Simulation summary

When Ti<sub>7</sub>TaC<sub>8</sub> (Fm-3m) is calculated with DFT (r2SCAN), the magnetization M is 0.00 Bohr magnetons per atom.
We ran DFT (r2SCAN) on Hf<sub>2</sub>Zr<sub>2</sub>O (P-3m1) and found that its magnetization M is 0.00 Bohr magnetons per atom.
When Sc6Ni2Pd (Immm) is calculated with DFT (r2SCAN), the magnetization M is 0.00 Bohr magnetons per atom.
When MgZrSb (I4/mmm) is calculated with DFT (r2SCAN), the magnetization M is 0.00 Bohr magnetons per atom.
When K2La2Ti3O10 (I4/mmm) is calculated with DFT (r2SCAN), the magnetization M is 0.00 Bohr magnetons per atom.
When HfIn4C4 (P-3m1) is calculated with DFT-PBEsol, the magnetization M is 0.00 Bohr magnetons per atom.
We ran DFT (r2SCAN) on Tb<sub>2</sub>Co<sub>2</sub>Ge (Cmmm) (remark: 4f moments left out) and found that its magnetization M is 0.00 Bohr magnetons per atom.
When NaBeSb (P6<sub>3</sub>/mmc) is calculated with hybrid DFT (HSE06), the magnetization M is 0.00 Bohr magnetons per atom.
When Sc<sub>2</sub>MgO (P6<sub>3</sub>/mmc) is calculated with r²SCAN+rVV10, the magnetization M is 0.00 Bohr magnetons per atom.
We ran DFT (r2SCAN) on Ba<sub>3</sub>OsN<sub>3</sub> (P6<sub>3</sub>/m) and found that its magnetization M is 0.00 Bohr magnetons per atom.
When perovskite KMgH<sub>3</sub> is calculated with DFT (r2SCAN), the magnetization M is 0.00 Bohr magnetons per atom.
When Mn<sub>2</sub>CuAl<sub>3</sub> (Cmmm) is calculated with DFT (r2SCAN) (remark: the magnetic order is undecided), the magnetization M is 0.00 Bohr magnetons per atom.
When Ga<sub>4</sub>Cr<sub>2</sub>O<sub>9</sub> (P-3c1) is calculated with r²SCAN+U, the magnetization M is 0.00 Bohr magnetons per atom.
When MgPtAu2O4 (C2/m) is calculated with hybrid DFT (HSE06), the magnetization M is 0.00 Bohr magnetons per atom.
We ran DFT (r2SCAN) on Gd<sub>3</sub>NSe<sub>3</sub> (Pnma) (remark: the magnetic order is undecided) and found that its magnetization M is 1.00 Bohr magnetons per atom.
We ran rev-vdW-DF2 on BaGaGe (P63/mmc) and found that its magnetization M is 0.00 Bohr magnetons per atom.
When Ra<sub>3</sub>ZnO<sub>4</sub> (R-3c) is calculated with DFT (r2SCAN), the magnetization M is 0.00 Bohr magnetons per atom.
When Co2FeSi (Fm-3m) is calculated with DFT (r2SCAN), the magnetization M is 1.50 Bohr magnetons per atom. Experimentally, Co2FeSi (Fm-3m) has a saturation moment per atom of 1.488 μB (full Heusler L21).
We ran hybrid DFT (HSE06) on MgZn<sub>4</sub>O<sub>5</sub> (C2/m) and found that its magnetization M is 0.00 Bohr magnetons per atom.
We ran DFT (r2SCAN) on TaMoN (P4/nmm) and found that its magnetization M is 0.00 Bohr magnetons per atom.
We ran r²SCAN+rVV10 on SrPd<sub>3</sub>Bi<sub>2</sub> (C2/m) and found that its magnetization M is 0.00 Bohr magnetons per atom.
We ran DFT (r2SCAN) on MgTi<sub>2</sub>N<sub>3</sub> (Immm) and found that its magnetization M is 0.00 Bohr magnetons per atom.
When Co<sub>2</sub>Mn<sub>3</sub>O<sub>8</sub> (Pmn2<sub>1</sub>) is calculated with DFT (r2SCAN), the magnetization M is 0.23 Bohr magnetons per atom.
We ran r²SCAN+rVV10 on Lu<sub>3</sub>PtAl<sub>3</sub>Ge<sub>2</sub> (P-62m) and found that its magnetization M is 0.00 Bohr magnetons per atom.
When LaFe<sub>4</sub>Al<sub>8</sub> (I4/mmm) is calculated with DFT (r2SCAN), the magnetization M is 0.00 Bohr magnetons per atom.
When Ca<sub>2</sub>GeVO<sub>6</sub> (P2<sub>1</sub>/c) is calculated with r²SCAN+U, the magnetization M is 0.10 Bohr magnetons per atom.
When Rb<sub>4</sub>OCl<sub>2</sub> (I-42d) is calculated with r²SCAN+rVV10, the magnetization M is 0.00 Bohr magnetons per atom.
When Ru<sub>2</sub>Ge<sub>3</sub> (Pbcn) is calculated with hybrid DFT (HSE06), the magnetization M is 0.00 Bohr magnetons per atom.
When ScTa(PO4)2(SO4) (Cc) is calculated with DFT (r2SCAN), the magnetization M is 0.00 Bohr magnetons per atom.
When zircon-type HoCrO<sub>4</sub> is calculated with hybrid DFT (HSE06) (remark: 4f moments left out), the magnetization M is 0.00 Bohr magnetons per atom.
When YNi<sub>2</sub>Ge<sub>2</sub> (I4/mmm) is calculated with r²SCAN+rVV10, the magnetization M is 0.00 Bohr magnetons per atom.
When LiNbO3-type LiTaO<sub>3</sub> is calculated with r²SCAN+rVV10, the magnetization M is 0.00 Bohr magnetons per atom.